How well do first-principles methods describe NdCo4B (P6/mmm)?

Lattice constant a
- measured: 5.079 Å
- measured: 5.094 Å (diffraction)
- measured: 5.109 Å (CeCo4B type, 298 K)
- calculated, PBE: 5.101 Å

Volume
- measured: 12.84 Å³/atom (diffraction)
- calculated, r2SCAN: 12.76 Å³/atom
- calculated, PBE: 12.81 Å³/atom

Lattice constant c
- measured: 6.888 Å (CeCo4B type, 298 K)
- measured: 6.857 Å (diffraction)
- measured: 6.879 Å
- calculated, PBE: 6.82 Å